C2Cl3N (space group Cmc21), at 3 GPa by HSE06+D3 → mean atomic volume 18 Å3/atom
ScAl2Ga6 (space group P6/mmm) by LDA → mean atomic volume 17 Å3/atom
Cs2La2TeSe3 (space group P3m1) by HSE06 → mean atomic volume 38 Å3/atom
U3ReO12 (space group Im-3m) by PET-OMat-S (machine-learned potential) → mean atomic volume 17 Å3/atom
Pb2Hg2S3Te (space group Amm2) by r2SCAN → mean atomic volume 31 Å3/atom
nickel (space group R-3m) by vdW-DF-cx → mean atomic volume 10 Å3/atom; vs measured: Ni (Fm-3m): volume 10.94 Å³/atom (293 K, diffraction)
scandia (space group R-3c) by HSE06 → mean atomic volume 12 Å3/atom; vs measured: Sc2O3 (Ia-3): volume 11.92 Å³/atom (diffraction)
Fe5Co6Ga (space group Cmmm) by r2SCAN → mean atomic volume 11 Å3/atom
InB3P3As (space group Cm) by SevenNet-0 (machine-learned potential) → mean atomic volume 15 Å3/atom
molybdenum diselenide (space group C2/m), under 2 GPa pressure by r2SCAN+rVV10 → mean atomic volume 20 Å3/atom
Au2GaSb2 (space group Cmc21) by HSE06 → mean atomic volume 24 Å3/atom
Bi2FeAlO6 (space group P4/mmm) by MACE-MPA-0 (machine-learned potential) → mean atomic volume 12 Å3/atom
Ta2W3 (space group R-3m), -1.5% uniaxial strain along [0001] by PBEsol → mean atomic volume 16 Å3/atom
Cd3Sn2Se2Te3 (space group C2/m), (001)-plane biaxial strain: +1.5% by PBEsol → mean atomic volume 27 Å3/atom
double perovskite La2FeCoO6 (space group R-3) by r2SCAN → mean atomic volume 11 Å3/atom
cubic HfO2 (space group Fm-3m) by PET-OMat-S (machine-learned potential) → mean atomic volume 11 Å3/atom; vs measured: volume 11.15 Å³/atom (diffraction)